r2SCAN+SOC run on Ba3Lu4O9 (R32) finished: theoretical minimum direct band gap = 3.415 eV [experiment: Ba3Lu4O9 (R3): band gap = 5.64 eV (powder, diffuse reflectance)]
HSEsol run on CaSb2TiO6 (R3) finished: theoretical band-gap energy = 3.93 eV
PET-MAD-S 1.6 (machine-learned potential) run on RhSn2 (Fm-3m), +1% biaxial strain in the (001) plane finished: frequency of the lowest Γ-point optical mode (negative values denote imaginary frequencies) = 138.0 cm-1
GGA-PBEsol run on Sb2OSSe (C2/m) finished: electron band mass = 0.25 m0